Within PET-MAD (a learned potential that was trained on r2SCAN), at its own relaxed structure and not DFT's, monoclinic TaCl4 (No. 12) is found to have a mean atomic volume of 26.0 Å³/atom. Experimentally, it has a volume of 24.57 Å³/atom (diffraction).
Within LDA, hexagonal Nd3Ga3Ge2O10S3 (No. 190) is found to have a mean atomic volume of 14.7 Å³/atom.
hcp Y (No. 194) was studied in SCAN, where its lattice parameter along the a axis equals 3.639 Å and its unit-cell edge length c equals 5.865 Å. Measurements on it find a = 3.65, c = 5.73 Å (hexagonal).
Within HSE06, Bi4Si3O12 (I-43d) is found to have an isotropic shear modulus of 53.6 GPa, an isotropic modulus of elasticity E of 122 GPa, an isotropic Poisson's ratio of 0.136, an elastic constant C11 of 129 GPa, an elastic constant C12 of 19.1 GPa and an elastic constant C13 of 19.1 GPa.
delta-CsPbI3 (Pnma) (on the r2SCAN+rVV10 structure) was studied in an optimally tuned hybrid with spin-orbit coupling, where its calculated bandgap energy equals 3.36 eV.
Within r2SCAN+rVV10, corrected for spin-orbit coupling, zinc-blende CdTe (No. 216) is found to have a calculated min. direct gap of 0.91 eV. In the lab, it shows a band gap of 1.45 eV (298 K).
Within HSE06, ZrNiSn half-Heusler (r²SCAN-relaxed geometry) is found to have a calculated min. direct gap of 1.23 eV. Measurements on ZrNiSn (F-43m) find a smallest direct gap of 1.0 eV (half-Heusler, single crystal, optical reflectivity with Kramers-Kronig analysis).
omeiite (OsAs2) was studied in HSEsol, where its lattice parameter along the a axis equals 5.375 Å, its lattice parameter b equals 6.152 Å and its unit-cell edge length c equals 2.986 Å. Measurements on it find a = 5.406, b = 6.175, c = 2.994 Å (298 K, diffraction, on the paper's own axes).
Within DD-r2SCANH, A-type Pr2O3 (No. 164) (r²SCAN-relaxed geometry) (remark: 4f levels left out) is found to have a calculated bandgap energy of 6.00 eV. Experimentally, it has a band gap of 3.8 eV (hexagonal).
RbBiGeS4 (P21/c) was studied in HSE06, where its ΔE_f equals -0.69 eV/atom.
orthorhombic Ca2CuO3 (No. 71) was studied in r2SCAN+D4, where its mean atomic volume equals 12.3 Å³/atom. In experiments on it, the volume is 12.56 Å³/atom (diffraction).
L21 Pd2ZrSn was studied in optB88-vdW, where its lattice parameter along the a axis equals 6.629 Å. In the lab, it shows a = 6.561 Å (cubic MnCu2Al-type full Heusler, 300 K, powder XRD).
Within revPBE, K2FeGe3Se8 (P21) (remark: it relaxed far from the starting structure) is found to have a lattice parameter along the a axis of 7.693 Å, a lattice parameter b of 13.798 Å, a unit-cell edge length c of 18.226 Å and a β angle of 97.13 degrees.
Cs3Nb2AsSe11 (Cc) was studied in r2SCAN+D3, where its lattice parameter along the a axis equals 15.297 Å, its lattice parameter b equals 13.802 Å, its unit-cell edge length c equals 10.233 Å and its β angle equals 98.37 degrees.
Within r2SCAN+D3, zinc-blende BeTe is found to have a lattice parameter along the a axis of 5.623 Å. Measurements on it find a = 5.6 Å (zincblende).
Within BLYP, half-Heusler ZrCoSb (F-43m) is found to have a mean atomic volume of 19.8 Å³/atom.
Within rev-vdW-DF2, bismuthinite (Bi2S3) (No. 62) (remark: without LO-TO splitting) is found to have a highest Γ-point phonon frequency of 286 1/cm.
CsCl-type TlBr (Pm-3m) was studied in vdW-DF2 (remark: without LO-TO splitting), where its highest Γ-point phonon frequency equals 31 1/cm. In the lab, it shows a zone-centre TO phonon of 43 cm⁻¹ (infrared reflectivity oscillator fit).
Within AM05, beta-Ga2O3 is found to have a mean atomic volume of 10.6 Å³/atom. As measured, it has a volume of 10.44 Å³/atom (273 K, diffraction).
Within B3LYP, Na2Ti2Sb2O (I4/mmm) is found to have a mean atomic volume of 21.4 Å³/atom. In experiments on it, the volume is 20.40 Å³/atom (diffraction).
phenacite (Be2SiO4) was studied in PBEsol, at 300 K with vibrations, on the crystal relaxed again in that, where its mean atomic volume equals 8.9 Å³/atom. Experiment gives it a volume of 8.82 Å³/atom (diffraction).
orthorhombic BiMn2O5 (No. 55) was studied in optB86b-vdW, where its calculated min. direct gap equals 0.81 eV. Experiment gives it a band gap of 1.2 eV (approximate value).
cubic GaNb4S8 (No. 216) was studied in SCAN, where its magnetic moment equals 0.00 μB per atom.
Within AM05, orthorhombic CsErZnSe3 (No. 63) is found to have a mean atomic volume of 29.6 Å³/atom. In the lab, it shows a volume of 29.45 Å³/atom (153 K, diffraction).
Within SCAN, cubic BAs is found to have an elastic constant C33 of 292 GPa, an elastic constant C44 of 159 GPa and an elastic constant C66 of 159 GPa. In experiments on it, the C44 is 149 GPa (zinc blende, single crystal, 300 K, picosecond ultrasonics with literature bulk modulus).
Within optB88-vdW, tetragonal KO2 is found to have a ΔE_f of -1.08 eV/atom. As measured, it has a formation enthalpy of -280 kJ/mol (tetragonal CaC2 type, 298 K).
tetragonal ZrSiS (No. 129) was studied in PBE (remark: without LO-TO splitting), where its highest Γ-point phonon frequency equals 339 1/cm. Experiment gives ZrSiS (P4/nmm) a highest zone-centre phonon of 347 cm⁻¹ (tetragonal PbFCl-type, single crystal, 300 K, Raman spectroscopy).
orthorhombic CoGa2O4 (No. 74) was studied in PBEsol, where its ΔE_f equals -1.56 eV/atom.
PrPt2 (Fd-3m) was studied in B3LYP, where its ΔE_f equals -1.20 eV/atom.
Ti4O7 (P-1) was studied in r2SCAN+rVV10, where its lattice parameter along the a axis equals 5.576 Å, its lattice parameter b equals 6.902 Å, its unit-cell edge length c equals 7.093 Å, its unit cell angle ∠(b, c) equals 64.21 degrees, its β angle equals 71.20 degrees and its unit-cell parameter γ equals 74.99 degrees. In experiments on it, a = 5.593 Å (X-ray diffraction, on the paper's own axes).
Within MS2, rutile FeF2 is found to have an isotropic shear modulus of 31.8 GPa, an isotropic modulus of elasticity E of 86.8 GPa, an isotropic Poisson's ratio of 0.364, an elastic constant C11 of 119 GPa, an elastic constant C12 of 95.8 GPa and an elastic constant C13 of 91.7 GPa. As measured, FeF2 (P42/mnm) has a C11 of 121.1 GPa (298 K), a C12 of 92.75 GPa (298 K) and a C13 of 93.04 GPa (1.5 K).
Within r2SCAN0, rock-salt LiCl (Fm-3m) (on the r2SCAN structure) is found to have a calculated bandgap energy of 9.05 eV. When it is measured, the band gap is 9.4 eV.